DFT results

| Compound | Space group | System | Functional | Remark | Result | experiment |
|---|---|---|---|---|---|---|
| orthorhombic silicon diselenide | - | - | HSE06@PBE | - | calculated widest gap near the Fermi level 2.370 eV; calculated gap between filled and empty levels 2.370 eV | SiSe2 (phase not stated): band gap = 2.4 eV |
| MgZn2Te3 | P3m1 | antimony atom occupying a magnesium lattice site, 1 out of 4 | HSE06 | - | calculated gap between filled and empty levels 0.101 eV; largest spin moment on one atom 0.311 μB | - |
| δ3-molybdenum mononitride | - | neutral interstitial hydrogen atom, nitrogen-rich, 32 atoms/cell | PBEsol | - | formation energy 1.95 eV | - |
| Bi2RuFeO6 | R3 | - | SCAN | - | calculated band gap 0.00 eV | - |
| TaCu | R-3m | neutral interstitial hydrogen atom, 32-atom simulation cell | PBE | - | largest shift of a host atom 0.158 Å | - |
| Li5In4 | P-3m1 | - | PET-OMat-S (machine-learned potential) | - | formation energy -0.30 eV per atom | - |
| rutile hafnia(001) slab | - | film thickness 14.6 Å | vdW-DF-C09 | - | electron affinity 1.93 eV | HfO2 (phase not stated): electron affinity = 2.7 eV |
| 2H-tungsten disulfide | - | 2D sheet, 3-layer | r²SCAN+rVV10 | - | calculated band gap 1.36 eV | WS2 (P63/mmc): optical gap = 2.1 eV (monolayer) |
| InAlO3 | Cc | - | PBEsol | - | shear modulus (Hill average) 39.43 GPa; Young's modulus (Hill average) 103.1 GPa; Poisson's ratio (Hill average) 0.308; longitudinal speed of sound in a polycrystal 5.822 km/s; transverse speed of sound in a polycrystal 3.068 km/s | - |
| ytterbium telluride (YbTe) | - | (001)-cut slab, film thickness ~12 Å | PBEsol | 4f levels left out | electron affinity 3.49 eV | - |
| Nb2VCN2 | I4/mmm | neutral carbon vacancy, relative to the pure elements, supercell of 30 atoms | PET-OMat-S (machine-learned potential) | - | formation energy 0.10 eV | - |
| Pb2SSe(110) slab | P4mm | film thickness 12.3 Å | PBEsol | - | ionization energy 4.43 eV | - |
| bcc indium(111) slab | - | film thickness 7.7 Å | r²SCAN+SOC | - | work function 4.03 eV | In (I4/mmm): work function = 4.02 eV |
| Mo2TeS3 | Cm | sheet, 2 layers | LDA | doubtful | ionization energy 4.35 eV | - |
| HfTiSi4 | F222 | - | SevenNet-l3i5 (machine-learned potential) | - | shear modulus (Hill average) 63.30 GPa; Young's modulus (Hill average) 166.4 GPa | - |
| beta-mercury sulfide(110) slab | - | film thickness 6.2 Å | PW91 | - | calculated smallest direct gap 0.978 eV | HgS (F-43m): optical gap = 0.54 eV (film, absorption edge from transmission and reflection) |
| CdZnO2 | P3m1 | neutral cadmium-on-zinc antisite (site 3 of 3), relative to the pure elements, supercell of 36 atoms | PBEsol | - | formation energy 0.77 eV | - |
| SrCa2F6 | Immm | - | PET-MAD-S 1.6+D3(BJ) (machine-learned potential) | - | bulk modulus 83 GPa | - |
| cubic Laves phase lanthanum dialuminide | - | - | PBE | - | density 4.742 g/cm³; mean distance to the nearest neighbour 3.045 Å; lattice constant a 8.145 Å; mean distance from Al to its 6 nearest neighbours 2.880 Å | density = 4.74 g/cm³ (X-ray density), a = 8.153 Å (Cu2Mg type) |
| TaNbCo6 | P4/mmm | molybdenum atom occupying a tantalum lattice site, 1 out of 4 | MACE-MPA-0 (machine-learned potential) | - | substitution energy 0.96 eV | - |
| hexagonal WC | P-6m2 | (11-20) surface, 8.8 Å film | PBE | - | work function 4.67 eV | WC (P-6m2): work function = 4.3 eV (approximate value) |
| HfRuB | P-62m | - | PW91 | doubtful: it includes the strain energy of another functional's geometry | formation energy -0.71 eV per atom | - |
| B2 CoFe | Pm-3m | (110) surface, 16.1 Å film | r²SCAN | - | magnetic moment 2.39 μB per atom | - |
| Al2GaB3N6 | Cm | - | PBEsol | - | static dielectric constant 10.3 | - |